{"compound": "stishovite (silicon(IV) oxide)", "method": "PBE0@PBE", "calculated largest energy gap near the Fermi level [eV]": 8.256, "calculated HOMO-LUMO energy gap ΔE_HL [eV]": 8.256, "measured": "optical gap = 8.75 eV (single crystal, 290 K, optical absorption threshold)"}
{"compound": "GaAlN2", "space_group": "No. 156", "system": "(11-20) slab, 9.4 Å slab", "method": "PBE+D4", "calculated smallest direct gap [eV]": 2.369}
{"compound": "In2BAs3", "space_group": "No. 156", "system": "(11-20) slab, 4.1 Å slab", "method": "PET-OMat-S (machine-learned potential)", "surface energy per unit area [J/m2]": 0.14}
{"compound": "WMoS2Se2", "space_group": "No. 187", "system": "Bi_Mo, 1-in-4 replacement", "method": "LDA", "remark": "doubtful: it includes the strain energy of another functional's geometry", "substitution energy [eV]": 5.61}